DFT results

| Compound | Symmetry | Case | Functional | Remark | Result | expt. |
|---|---|---|---|---|---|---|
| ordered W0.875Mo0.125(10-10) | R-3m | - | r2SCAN | - | γ_surf 3.6 J/m^2 | - |
| Li3Cr2(AsO4)3 | Ia-3d | - | r2SCAN+U | - | ΔH_f -2.0 eV per atom | - |
| VCoB3(101) | Cmcm | ISPIN = 1 | PBEsol | - | γ_surf 2.9 J/m^2 | - |
| Ca15Mg6Sb4As2S12 | C2/m | - | r2SCAN+rVV10 | - | cell volume per atom 25 Å3/atom | - |
| SnGe9 | I-4 | - | HSE06 | - | theoretical direct band gap 0.56 eV; bandgap calculated with spin–orbit coupling (SOC) 0.44 eV | Ge0.9Sn0.1 (alloy, Fd-3m): smallest direct gap = 0.53 eV (film, 59 nm, 82 K, photovoltage spectroscopy) |
| Ag37Bi2 | P-3 | - | r2SCAN | - | G-modulus 23 GPa; E-modulus 64 GPa | - |
| AlIr2O6 | Cmmm | - | r2SCAN | - | average surface energy of the equilibrium crystal shape 1.45 J/m^2; Wulff area fraction of the main facet family 43 %; Wulff shape flatness 1.8; elongation of the Wulff shape 1.01; ECS sphericity 0.85; E_f of a 5 nm nanoparticle -1.404 eV per atom | - |
| thallium metaborate | R-3c | - | r2SCAN | - | total magnetic moment per atom 0.0 Bohr magnetons per atom | - |
| Be4PoTe3(331) | P-43m | - | r2SCAN+rVV10 | - | γ_surf 0.7 J/m^2 | - |
| CsMoTcO7(101) | Pnnm | - | r2SCAN+U+rVV10 | perhaps lowered by a distortion | γ_surf 0.4 J/m^2 | - |
| Ba2Cu5Si2 | Cmcm | - | r2SCAN | - | total magnetic moment per atom 0.0 Bohr magnetons per atom | - |
| Chevrel-phase UMo6S8 | - | - | r2SCAN | the magnetic order is undecided | total magnetic moment per atom 0.1 Bohr magnetons per atom | - |